First-principles data

According to GGA-PBEsol, cubic BaFeO3 (space group Pm-3m) has a volume of 12 Å³ per atom. Experimentally, BaFeO3 (R3m) has a volume of 13.08 Å³/atom (293 K, diffraction). At the Tersoff (force field) level, Ge3Si (space group P-6m2) (-1.5% uniaxial strain along [0001]) shows a lowest optical phonon at the zone centre (negative if imaginary) of 76.79 cm⁻¹. At the GGA-PBEsol level, FeWN2 (space group P-6m2, No. 187) (+1.5% shear, axes [11-20] and [0001]) shows a mean distance to the nearest neighbour of 2.096 Å, a shortest distance from N to its first shell of neighbours of 2.093 Å and a longest distance from N to its first shell of neighbours of 2.143 Å. At the GGA-PBE level, BaTiO3 (space group Amm2, No. 38) (-1.6% (001) biaxial strain) shows a volume of 13 Å³ per atom. As measured, unstrained BaTiO3 (Amm2) has a volume of 12.85 Å³/atom (diffraction). According to GGA-PBEsol, Li7TaO6 (space group R3, No. 146) (+1.5% strain along [1-100], no Poisson relaxation) (remark: doubtful) has a mean electron mass of 2.34 electron masses. At the PET-OMat-S (machine-learned potential) level, Co3Pt2Cu3 (space group P4mm, No. 99) shows a volume of 13 Å³ per atom. At the PW91 level, In2O2Te (space group I4/mmm, No. 139) (with the lattice vectors of Bi2O2Te) shows a density of states within about 0.2 eV of the Fermi level of 0.411 states/eV per atom. At the PET-OMat-S (machine-learned potential) level, ordered Sn0.5Ge2.5Pb2 (space group Imm2, No. 44) shows a bulk modulus of 38 GPa. At the MACE-MPA-0+D3(BJ) (machine-learned potential) level, ordered MoS0.75Se1.25 (space group P3m1, No. 156) (-0.8% (0001) biaxial strain) shows a volume of 19 Å³ per atom. At the GGA-PBE level, BaCaCr2O6 (space group P4/mmm, No. 123) (↑↓↑↓ spin stacking of (001) planes) shows a density of states within about 0.2 eV of the Fermi level of 0.556 states/eV per atom and a largest spin moment on one atom of 1.641 μB. At the GGA-PBE level, Y3Si2Br (space group P-3m1, No. 164) (with the lattice vectors of Y3Si2I) shows a density of states within about 0.2 eV of the Fermi level of 0.318 states/eV per atom. According to GGA-PBE, NbWO4 (space group Cmmm) (+1% biaxial strain in the (001) plane) has a density of states within about 0.2 eV of the Fermi level of 0.516 states/eV per atom, an energy relative to the unstrained cell of 3.752 meV/atom and a mean in-plane stress, positive in tension of 5.098 GPa. According to LDA, Ti6GaBSb (space group P-6) (+0.5% uniaxial strain along [0001]) has a calculated band gap of 0.0 eV. According to LAK, ordered W0.5Mo0.5 (space group Cmmm, No. 65) (-0.75% (010) biaxial strain) has a calculated band gap of 0.0 eV. At the Stillinger-Weber (force field) level, a sheet of MoSSe (+3.6% uniaxial strain along a shortest lattice vector) shows a lowest optical phonon at the zone centre (negative if imaginary) of 199.8 cm⁻¹. According to SCAN, SrBr2 (space group P42/mnm, No. 136) has a volume of 39 Å³ per atom. Experiment gives SrBr2 (P4/n) a volume of 32.08 Å³/atom (diffraction). According to revPBE, TiPdNi2Si4 (space group Pm) has an energy of formation of -0.4 eV per atom. According to r2SCAN+D3(BJ), ordered Al0.75In0.25As (space group P-43m, No. 215) has a calculated band gap of 1.9 eV. According to GGA-PBE, zincblende AgCl (+2% [110] uniaxial strain) (remark: doubtful) has a static permittivity of 8. Experimentally, unstrained AgCl (cerargyrite, Fm-3m) has a static permittivity of 12.3. At the GGA-PBE level, Cu2SSe (space group P3m1) (at 15 GPa) shows a change in volume of -13.67 %. At the GW (G₀W₀@PBE) level, SrMg2Sb2 (space group P-3m1, No. 164) shows a calculated band gap of 1.6 eV. According to HSE06@PBE, ordered Sn0.2Si0.8C (space group P3m1, No. 156) (-0.75% (0001) biaxial strain) has a calculated band gap of 1.6 eV. According to PET-OMat-S (machine-learned potential), orthorhombic PtSi (-1.5% (001) biaxial strain) has an energy relative to the unstrained cell of 6.388 meV/atom and a mean in-plane stress, positive in tension of -4.580 GPa. According to r2SCAN+rVV10, CdSn5O6 (space group Cm, No. 8) has an energy of formation of -1.4 eV per atom. At the GGA-PBEsol level, wurtzite AlSb shows a volume of 29 Å³ per atom. Experiment gives AlSb (F-43m) a volume of 28.86 Å³/atom (diffraction). At the MACE-MPA-0 (machine-learned potential) level, ordered In0.8Al0.2Sb (space group R3m, No. 160) shows a volume of 35 Å³ per atom. According to PET-OMAD-S (machine-learned potential), ordered Sn1.5Ge3.5C (space group Cm, No. 8) has a shear modulus (Hill average) of 34.70 GPa, a Young's modulus (Hill average) of 89.83 GPa, a Poisson's ratio (Hill average) of 0.294, a Vickers hardness (empirical estimate) of 5.239 GPa, a longitudinal speed of sound in a polycrystal of 4.527 km/s and a transverse speed of sound in a polycrystal of 2.443 km/s. According to GGA-PBE, cubic SrHfO3 (space group Pm-3m, No. 221) (external pressure of 2 GPa) has a calculated band gap of 3.8 eV. In experiments on SrHfO3 (cubic perovskite, Pm-3m) at ambient pressure, the band gap is 6.1 eV. According to GGA-PBEsol, L12 TaIr3 (space group Pm-3m) has a density of states within about 0.2 eV of the Fermi level of 0.355 states/eV per atom and a mean Fermi velocity of 6.170 10⁵ m/s. According to PET-OMAD-S (machine-learned potential), Sn2SiGe3 (space group Cm, No. 8) has an energy of formation of 0.1 eV per atom. At the HSE06@PBE level, Al4O5 (space group Cmcm) shows a calculated band gap of 1.8 eV. According to LDA, a nanosheet of InS (remark: without LO-TO splitting) has a top optical phonon of 300 cm⁻¹.